When a slab cut parallel to the (010) plane of Ga₂AlP₃ (~12 Å slab cut parallel to the {110} planes of the cubic parent structure) is calculated with revPBE, the electron affinity is 4.18 eV.
We ran rSCAN on an atomically thin sheet of 4H-SnS₂ (1-layer slab) and found that its electron affinity is 5.19 eV. Experiment gives SnS2 (P-3m1) an electron affinity of 4.24 eV.
When the orthorhombic Ta₂O₅ (010) surface in Cmmm, #65 (thickness t = 12.9 Å) is calculated with DFT-PBE, the electron affinity is 4.57 eV. Experimentally, Ta2O5 (phase not stated) has an electron affinity of 3.3 eV.
We ran DFT-r2SCAN on an atomically thin sheet of ScBiSb₂Te₆ (remark: doubtful) and found that its electron affinity is 4.57 eV.
We ran DFT-PBE on the (10-10) surface of MgTe in P63mc (4.0 Å film) and found that its electron affinity is 3.03 eV.
We ran DFT-PBEsol on the wurtzite GaSb (112̄0) surface (thickness t = 4.3 Å) and found that its electron affinity is 3.85 eV. Experiment gives GaSb (zinc blende, F-43m) an electron affinity of 4.06 eV.
When an atomically thin sheet of rhombohedral GeSe (N = 2 layers) is calculated with rSCAN (remark: doubtful), the electron affinity is 3.50 eV. As measured, GeSe (Pnma) has an electron affinity of 4.27 eV (ionisation energy less the band gap).
We ran DFT-PBE on a slab cut parallel to the (110) plane of YScN₂ (around 10 Å thick, {100} surface in the parent cubic setting, substitutional In on the outermost Y sites) and found that its electron affinity is 3.80 eV.
We ran DFT-HSE06 on the trigonal In₂PSb (112̄0) surface in P3m1, #156 (thickness t = 4.4 Å) and found that its electron affinity is 3.38 eV.
When a slab cut parallel to the (112̄0) plane of MgZnSe₂ (with a thickness of about 8 Å) is calculated with optB88-vdW, the electron affinity is 3.78 eV.
We ran AM05 on the orthorhombic MgSiN₂ (100) surface in Pna2₁, #33 (thickness t = 13.2 Å) and found that its electron affinity is 2.23 eV.
When a sheet of BeCl2 in P-3m1 (3 layers) is calculated with rSCAN, the electron affinity is 1.58 eV.
When the rhombohedral ScInN₂ (112̄0) surface in R3̄m, #166 (thickness t = 9.9 Å) is calculated with DFT-HSE06, the electron affinity is 3.52 eV.
We ran r2SCAN+rVV10 on a slab cut parallel to the (110) plane of PbSe (thickness ~13 Å, Ge replacing the outermost Pb atoms) and found that its electron affinity is 4.83 eV.
We ran RPBE+D3 on an atomically thin sheet of monoclinic Bi₂Sb₂S₃Te₂Se in Cm, #8 (N = 2 layers) (remark: doubtful) and found that its electron affinity is 4.06 eV.
When an atomically thin sheet of SnBiSbS₄ is calculated with LAK (remark: doubtful), the electron affinity is 4.93 eV.
We ran PBE+D4 on an atomically thin sheet of rhombohedral InGaS₂ in R3m, #160 (N = 2 layers) (remark: doubtful) and found that its electron affinity is 4.83 eV.
We ran DFT-PBE on the (11-20) surface of GeSiCSn in P3m1 (3.8 Å film) and found that its electron affinity is 3.99 eV.
We ran PBE+D3 on the wurtzite CdO (112̄0) surface in P6₃mc, #186 (thickness t = 3.6 Å) and found that its electron affinity is 4.69 eV.
When the rhombohedral Sr₂OS (112̄0) surface in R3̄m, #166 (thickness t = 5.9 Å) is calculated with HSE06@PBE, the electron affinity is 2.13 eV.
When an atomically thin sheet of monoclinic W₂MoS₅Te in Cm, #8 (1-layer slab) is calculated with PBE+D3(BJ) (remark: doubtful), the electron affinity is 4.06 eV.
We ran HSE06@PBE on the (100) surface of RbAuI3 in C2/m (11.7 Å film) and found that its electron affinity is 4.35 eV.
When the CuPt-ordered GaAlAs₂ (112̄0) surface in R3m, #160 (thickness t = 8.1 Å) is calculated with DFT-PBE, the electron affinity is 4.05 eV.
When the orthorhombic Pb₅SSe₄ (100) surface in Immm, #71 (thickness t = 8.7 Å) is calculated with DFT-HSE06, the electron affinity is 3.45 eV.
When the (100) surface of Sc2AlN3 in Cmc21 (16.0 Å film) is calculated with DFT-PBEsol, the electron affinity is 1.84 eV.
When a sheet of rhombohedral Sb2Te3 in R-3m (1 layer) is calculated with DFT (LDA), the electron affinity is 4.44 eV.
When an atomically thin sheet of trigonal MoSeTe in P3̄m1, #164 (1-layer slab) is calculated with RPBE (remark: doubtful), the electron affinity is 3.28 eV.
When a slab cut parallel to the (110) plane of InAs (thickness ~9 Å, Sb replacing the outermost As atoms) is calculated with DFT-PBEsol, the electron affinity is 3.86 eV.
We ran DFT-PBE on the rhombohedral PbSnO₂ (112̄0) surface in R3m, #160 (thickness t = 5.7 Å) and found that its electron affinity is 3.24 eV.
We ran vdW-DF-C09 on the cubic Cu₂O (111) surface in Pn3̄m, #224 (thickness t = 7.5 Å) and found that its electron affinity is 4.37 eV. Experimentally, Cu2O (cuprite, Pn-3m) has an electron affinity of 3.1 eV (300 K, approximate).
When the (11-20) surface of Al2PSb in P3m1 (18.4 Å film) is calculated with DFT-r2SCAN, the electron affinity is 3.82 eV.
When the (001) surface of anhydrite (CaSO4) in Cmcm (14.0 Å film) is calculated with r2SCAN+D3(BJ), the electron affinity is 1.09 eV.